r2SCAN+SOC gives the TlAgI₂(100) surface (I4/mcm) (slab thickness = 8.2 Å) a CBM depth below vacuum of 4.30 eV.
HSE06 gives LaLi₃As₂ (P3̄m1) a cell length a of 4.335 angstrom, a c lattice constant of 7.037 angstrom, a crystallographic density D_x of 4.488 g/cm3, a ⟨d_NN⟩ of 2.699 angstrom and a minimum nearest-neighbour distance of 2.600 angstrom. Experiment gives it a = 4.357 Å (single crystal, single-crystal X-ray diffraction).
r2SCAN predicts that V12CuGe3 (Pmmm) has a N(E) within ~0.4 eV of E_F of 1.215 states/eV per atom.
PBEsol+DMFT gives a neutral S interstitial in La3CrAlS7 (P63) (24-atom cell) a maximum long-time d-shell magnetic moment in the paramagnetic phase of 3.800 μ_B and an instantaneous d-shell moment (maximum over sites) of 3.926 μ_B.
BLYP predicts that substitutional barium on the yttrium site (Ba_Y) (site 1 of 2) in Y₆PAs₅ (C2/m) (1-in-18 replacement) has a N(E) within ~0.4 eV of E_F of 0.181 states/eV per atom.
r2SCAN+rVV10 gives a neutral iron-on-rhodium antisite (Fe_Rh) in PtRhFe₄ (F4̄3m) (supercell of 24 atoms) a N(E) within ~0.4 eV of E_F of 0.645 states/eV per atom, a near-E_F spin polarization of -56.14 %, a total magnetic moment per cell of 51.44 μ_B and a largest single-site spin moment (m_max) of 3.244 μ_B.
PET-OMat-S (machine-learned potential) predicts that Ga₃Al₃Zn₂Fe (P6̄2m) has an elastic stiffness c44 of 4.78 GPa, a max. Γ phonon freq. (computed cell) of 289.2 1/cm and an isotropic Poisson ratio (VRH) of 0.404.
PBEsol predicts that substitutional zinc on the platinum site (Zn_Pt) (11-fold site) in Pt₂Si (diplatinum silicide) (P31m) (1-in-18 replacement) has a cell length a of 6.510 angstrom, a c lattice constant of 3.519 angstrom, a mean distance between the dopant and its 11 nearest neighbours of 2.770 angstrom and a relative change in volume per atom of -0.030 %.
r2SCAN+SOC predicts that substitutional gold on the platinum site (Au_Pt) in Zn₄Pt₂Ba (P4₂/mnm) (1-in-8 replacement) has a substitution energy E_sub of 0.54 eV.
PBEsol predicts that the (10-10) surface of NiAs-type BaO (P63/mmc) (9.7 Å film) has a CBM depth below vacuum of 0.82 eV. Experimentally, BaO (Fm-3m) has an electron affinity of 1 eV.
SCAN+rVV10 gives the Al₂CuAg₂(010) surface (Imm2) (slab thickness = 5.6 Å) a N(E) within ~0.2 eV of E_F of 0.423 states/eV per atom.
PBEsol gives Ag₂Cs₃Cl₃I₂ (I4/mmm) a harmonic mean of the directional hole effective masses of 0.531 mₑ.